hexagonal VSi₂ was studied in PBE, where its C33 equals 438.0 GPa and its C44 equals 134.3 GPa. Measurements on it find a C33 of 422.3 GPa (experimental value quoted from Chu et al. 1996) and a C44 of 135.7 GPa (experimental value quoted from Chu et al. 1996).
Within PBE, AuSn (space group R-3m, rhombohedral) is found to have a near-Fermi-level density of states (DOS, window half-width ≈ 0.2 eV) of 0.444 states/eV per atom, a ⟨vF⟩ of 12.96 10⁵ m/s and an energy per atom referenced to the P63/mmc structure of 59.82 meV per atom.
Within PBEsol, Sr₂CaMoO₆ (space group I4/m, tetragonal) (remark: without LO-TO splitting) is found to have an ω_max(Γ) of 793 cm⁻¹.
Li2CdSn (space group Fm-3m) was studied in r²SCAN (remark: doubtful), where its ⟨vF⟩ equals 9.419 10⁵ m/s.